Calculated properties

Task: estimate the HSE06 result for Cu3AsS4 (P-43m) (+2% uniaxial strain along [110]) (remark: doubtful).
Answer: calculated smallest direct gap 0.824 eV
In the lab, unstrained Cu3AsS4 (Pmn21) shows a smallest direct gap of 1.44 eV (optical and photocurrent spectra).

Task: estimate the PBEsol result for MgHg₂ZnTe₂S₂ (Fmm2).
Answer: volume 27.4 Å³ per atom

Q: What does PBEsol give for HfCu₂Al (P6₃/mmc)?
A: The formation energy is -0.35 eV per atom.

Task: estimate the r2SCAN+D3(BJ)-ATM result for HfTiSi₂S₈ (I4̄m2) ([100] axis strained uniaxially by -2.25%) (remark: without LO-TO splitting).
Answer: highest zone-center phonon frequency 620 cm⁻¹

Q: What does PBEsol give for V₆CN₅ (P3̄m1)?
A: The density of states within about 0.4 eV of the Fermi level is 0.763 states/eV per atom, the shear modulus (Hill average) is 189.0 GPa, the Young's modulus (Hill average) is 478.1 GPa, the elastic constant C11 is 583.0 GPa, the elastic constant C12 is 198.4 GPa and the elastic constant C13 is 234.0 GPa.

Task: estimate the r2SCAN+rVV10 result for L12 zirconium trialuminide.
Answer: formation energy -0.51 eV per atom
As measured, ZrAl3 (D023 tetragonal (tI16), I4/mmm) has a formation enthalpy of -206.4 kJ/mol (298 K, solution calorimetry in liquid Al).

Q: What does r2SCAN give for SrCaSc4O8 (F-43m)?
A: The lattice constant a is 9.164 Å, the density is 3.759 g/cm³ and the mean distance to the nearest neighbour is 2.151 Å.

Q: What does SevenNet-0 (machine-learned potential) give for SiGe (P3̄m1)?
A: The volume is 22.0 Å³ per atom.

Task: estimate the HSE06 result for Zn2SnSiAs4 (I-42m) (at 1.5 GPa).
Answer: lattice constant a 5.670 Å, lattice constant c 11.42 Å, density 5.222 g/cm³, mean distance to the nearest neighbour 2.413 Å, shortest distance from Zn to its first shell of neighbours 2.439 Å and longest distance from Zn to its first shell of neighbours 2.439 Å

Q: What does optB86b-vdW give for Nb₄S₃Se₅ (P3m1) ([11̄00] axis strained uniaxially by +2.4%)?
A: The density of states within about 0.4 eV of the Fermi level is 0.738 states/eV per atom.

Task: estimate the r2SCAN result for ZnGa₂GeN₄ (I4̄2m).
Answer: lattice constant a 4.524 Å, lattice constant c 8.867 Å, density 6.102 g/cm³ and mean distance to the nearest neighbour 1.906 Å

Q: What does PBEsol give for Hf₂ZrN (C2)?
A: The bulk modulus is 156 GPa.